Calculated properties

When tetragonal BTO is calculated with DFT (PBEsol), the density is 6.045 g/cm³, the mean distance to the nearest neighbour is 2.089 Å, the lattice constant a is 3.967 Å and the mean distance from the Ba site to its 8 nearest neighbours is 2.798 Å. Experimentally, it has a density of 6.08 g/cm³ (tetragonal, 293 K) and a = 3.989, c = 4.029 Å (tetragonal perovskite type). We ran DFT (PBEsol) on tetragonal strontium stannate (under 2.5 GPa) and found that its enthalpy relative to the Pm-3m structure is -40.62 meV/atom. When Ge2Sc2S2Te3 (space group Cm) is calculated with r2SCAN meta-GGA, the volume is 26.3 Å³/atom. When InNi2Sb (space group P21) (under 4 GPa) is calculated with r2SCAN meta-GGA, the density of states within about 0.2 eV of the Fermi level is 0.436 states/eV per atom. When Pb3ZrTi2O9 (space group P4mm) (+1% uniaxial strain along [001], other dimensions held) is calculated with DFT-LDA, the calculated smallest direct gap is 1.872 eV. When Zr5SnN8 (space group F-43m) is calculated with DFT (PBE) (remark: doubtful), the hole mass (harmonic mean over directions) is 0.653 m_e. When cubic cobalt hexafluorozirconate (space group Fm-3m) is calculated with RPBE (remark: not the ground state), the volume is 17.4 Å³/atom. In experiments on it, the volume is 15.93 Å³/atom (diffraction). We ran EAM (force field) on NiPdPt2Co2 (space group C2/m) ((001) in-plane biaxial strain of +0.5%) and found that its energy relative to the unstrained cell is 0.514 meV/atom and its mean in-plane stress, positive in tension is 1.303 GPa. When fcc Ir (space group Fm-3m) is calculated with DFT (PBE), the density of states at the Fermi level is 0.883 states/eV per atom, the mean Fermi velocity is 8.302 10⁵ m/s, the shear modulus (Hill average) is 227.3 GPa, the Young's modulus (Hill average) is 561.8 GPa, the elastic constant C11 is 597.1 GPa and the elastic constant C12 is 233.2 GPa. Measurements on it find a shear modulus of 210 GPa (fcc, 298 K, annealed), a Young's modulus of 524 GPa (annealed), a C11 of 609 GPa and a C12 of 242 GPa (single crystal, 300 K). We ran DFT (PBE) on NbHfO4 (space group P21/c) (remark: doubtful) and found that its density of states within about 0.4 eV of the Fermi level is 0.514 states/eV per atom. We ran PET-OMat-S (machine-learned potential) on WFeB (space group Fmmm) and found that its volume is 11.1 Å³/atom. When ordered Ge0.75Sn0.25C (space group P3m1) is calculated with DFT (PBEsol) (remark: doubtful: it includes the strain energy of another functional's geometry), the formation energy is 1.09 eV/atom. When PaYBa2O6 (space group Fm-3m) is calculated with DFT (PBEsol) (remark: doubtful), the mean electron effective mass is 8.10 m_e. We ran LAK on InK2As (space group P63/mmc) (at the lattice parameters of K2NaAs) and found that its density of states within about 0.2 eV of the Fermi level is 0.390 states/eV per atom. When TiRuSr2O6 (space group P4/mmm) (under 8 GPa) is calculated with DFT (PBE), the volume is 11.8 Å³/atom. When YNbPtZn (space group Pm) (-1% biaxial strain in the (001) plane) is calculated with DFT (PBE), the density of states within about 0.2 eV of the Fermi level is 0.930 states/eV per atom, the mean Fermi velocity is 2.332 10⁵ m/s, the energy relative to the unstrained cell is 1.800 meV/atom and the mean in-plane stress, positive in tension is -1.335 GPa. We ran DFT (PBE) on Ta2ZrSi6 (space group C222) ((010) in-plane biaxial strain of -1.6%) and found that its volume is 14.9 Å³/atom. When PbAg2GeO4 (space group P-3m1) (under 4 GPa) is calculated with r2SCAN meta-GGA, the density of states within about 0.2 eV of the Fermi level is 0.350 states/eV per atom. We ran LAK on SnTiCa2O6 (space group P4/mmm) and found that its hole mass (harmonic mean over directions) is 1.196 m_e. We ran PET-OMat-S (machine-learned potential) on ZrSiC2 (space group R3m) and found that its lowest optical phonon at the zone centre (negative if imaginary) is 137.0 cm⁻¹. We ran DFT (PBEsol) on iron diantimonide (space group Pnnm) (at the lattice parameters of RuSb2) and found that its mean distance to the nearest neighbour is 2.597 Å and its mean distance from the Fe site to its 6 nearest neighbours is 2.612 Å. We ran PW91 on ordered Mg0.375Zn0.625O (space group Pm) and found that its calculated band gap is 1.78 eV. We ran DFT (PBEsol) on PbCs2GeBr6 (space group P4/mmm) and found that its calculated band gap is 1.00 eV. We ran DFT (PBEsol) on Sn3Ge4Se4Te3 (space group R3m) ((0001) in-plane biaxial strain of +2.4%) and found that its volume is 26.1 Å³/atom.